First-principles data

PBE+D3(BJ) predicts that VZr3S2Se6 [Pm] (constrained to the HfZr3S2Se6 lattice) has a mean distance to the closest neighbouring atom of 2.571 angstrom and an average V-site bond length (6 nearest neighbors) of 2.527 angstrom.
HSE06@PBE gives LiBaB3S6 [Cc] ((001) biaxial strain, ε = +3%) a theoretical VBM–CBM gap of 3.92 eV.
DFT (PBEsol) gives BaPbTi2O6 [Pmm2] (strained +1.5% in shear between [001] and [010]) a mean distance to the closest neighbouring atom of 2.037 angstrom, a shortest center-to-vertex distance in the Pb coordination polyhedron of 2.515 angstrom and a d_max from Pb to its first coordination shell of 2.832 angstrom.
GFN1-xTB (tight binding) gives CuPt-ordered InP0.5As0.5 [R3m] ((0001) biaxial strain, ε = -1%) an atomic volume of 26.9 Å³ per atom.
r2SCAN meta-GGA gives Ti2Al3C4 [P63/mmc] a ρ_calc of 3.859 g/cm^3, a mean distance to the closest neighbouring atom of 2.039 angstrom, a length of lattice vector a of 3.241 angstrom, a c-axis length of 21.26 angstrom and an average Ti-site bond length (6 nearest neighbors) of 2.275 angstrom.
Experimentally, MgO (Fm-3m) has a band gap of 7.8 eV (magnesia). rSCAN gives magnesium oxide [Fm-3m] a theoretical VBM–CBM gap of 5.87 eV.
Measurements on Ta (P-421m) find a volume of 18.44 Å³/atom (295 K, diffraction). DFT (PBEsol) gives hexagonal close-packed tantalum an atomic volume of 18.2 Å³ per atom.
WC gives barium zinc tantalate [P-3m1] a theoretical lowest direct band-gap energy E_dir of 3.545 eV.
MACE-MPA-0 (machine-learned potential) predicts that ordered TaAs0.5P0.5 [Imm2] ((001) biaxial strain, ε = -3%) has an atomic volume of 16.0 Å³ per atom.
MACE-MPA-0 (machine-learned potential) predicts that a nanosheet of ordered Sb2Se1.5S1.5 has a ΔEf of -0.20 eV/atom.
GFN1-xTB (tight binding) gives ordered W0.75Mo0.25Se2 [P-6m2] a G_Hill of 34.81 GPa, a polycrystalline Young's modulus (Hill) of 85.29 GPa, a c11 of 167.8 GPa, a c12 of 24.02 GPa and a c13 of 10.44 GPa.
In the lab, ZnSe0.5Te0.5 (alloy, F-43m) shows a band gap of 2.3 eV. PBE0 predicts that Zn2SeTe [P3m1] has a theoretical VBM–CBM gap of 1.81 eV.
MACE-MPA-0 (machine-learned potential) gives hcp nickel (+1.6% [1-100] uniaxial strain, lateral dimensions fixed) (remark: without LO-TO splitting) a maximum zone-center phonon frequency (no LO-TO splitting) of 277 cm-1.
As measured, Sn (Fd-3m) has a density of 5.75 g/cm³ (grey, diamond, 298 K) and a = 6.49 Å (293 K, semiconducting tin). DFT (PBE) predicts that α-Sn [Fd-3m] has a ρ_calc of 5.356 g/cm^3, a mean distance to the closest neighbouring atom of 2.881 angstrom, a length of lattice vector a of 6.653 angstrom and an average Sn-site bond length (4 nearest neighbors) of 2.881 angstrom.
HSE06 hybrid DFT predicts that a sheet of HfZrTiSe6 (remark: doubtful: the step to a band edge, which was taken from another method's bands, may not hold here) has an ionisation energy of 5.71 eV.
r2SCAN+rVV10 gives Ge2As2Te5 [P-3m1] ((0001) biaxial strain, ε = +2.4%) a theoretical VBM–CBM gap of 0.20 eV.
SevenNet-0 (machine-learned potential) predicts that Mg4Zn3O7 [R-3m] (+3% uniaxial strain along [1-100]) has a strain energy Es of 5.090 meV/atom and a σ (uniaxial, tension positive) of 5.439 GPa.
DFT (PBE) predicts that CoNi3SiPb3 [Pm] has a density of states within about 0.2 eV of the Fermi energy of 0.489 states/eV per atom.
DFT-LDA predicts that ordered CdS0.5Te0.25Se0.25 [P4mm] has a ΔEf of -0.42 eV/atom.
MACE-MPA-0 (machine-learned potential) predicts that Hf2NbCr2N5 [R3m] has an atomic volume of 10.4 Å³ per atom.
DFT (PBEsol) predicts that InAlAsBi [Pmm2] has a length of lattice vector a of 4.342 angstrom, a unit-cell parameter b of 4.413 angstrom, a c-axis length of 6.223 angstrom, a ρ_calc of 5.929 g/cm^3, a mean distance to the closest neighbouring atom of 2.611 angstrom and a shortest center-to-vertex distance in the Bi coordination polyhedron of 2.714 angstrom.
MACE-MPA-0 (machine-learned potential) gives PtCoSi [F-43m] a longitudinal sound velocity vl (polycrystalline) of 4.891 km/s, a transverse elastic wave velocity in the polycrystal of 2.405 km/s and a ΘD (elastic) of 334.0 K.
DFT (PBEsol) gives Ni5Cu3Al4 [P3m1] (constrained to the Ni5Cu3In4 lattice) a mean distance to the closest neighbouring atom of 2.561 angstrom and an average Al-site bond length (14 nearest neighbors) of 2.795 angstrom.
r2SCAN meta-GGA predicts that Sr2FeNiO5 [Fmm2] has a magnetization M of 0.00 μ_B/atom.
SevenNet-l3i5 (machine-learned potential) predicts that Al5As2Sb3 [I-4m2] (+0.5% biaxial strain in the (001) plane) has an atomic volume of 27.9 Å³ per atom.
PBE+U gives Mn2Ni3O8 [C2/m] a length of lattice vector a of 9.319 angstrom, a unit-cell parameter b of 5.796 angstrom, a c-axis length of 4.908 angstrom and a β (conventional cell) of 93.30 degrees.
When Ba3SrNb2O9 (P63/mmc) is measured, the volume is 16.33 Å³/atom (diffraction). CHGNet 0.3.0 (machine-learned potential) gives Ba3SrNb2O9 [P63/mmc] an atomic volume of 17.3 Å³ per atom.
DFT (PBE) predicts that Ta2N2PCl [Pc] ((010) biaxial strain, ε = +2%) has a d_max from P to its first coordination shell of 2.552 angstrom and an ε⊥ (normal to the (010) plane) of -1.048 %.
r2SCANh gives K6NBr3 [Fm-3m] (constrained to the K6NI3 lattice) a theoretical lowest direct band-gap energy E_dir of 0.533 eV.
PET-MAD-S 1.6 (machine-learned potential) predicts that HgZn2S2Se [Imm2] has a G_Hill of 22.81 GPa and a polycrystalline Young's modulus (Hill) of 61.17 GPa.
PBE+D3(BJ) gives GaB3N3P [Pmm2] an atomic volume of 11.6 Å³ per atom.
CHGNet 0.3.0 (machine-learned potential) predicts that ordered Hf0.75Zr0.25O2 [P-42m] has an atomic volume of 11.4 Å³ per atom.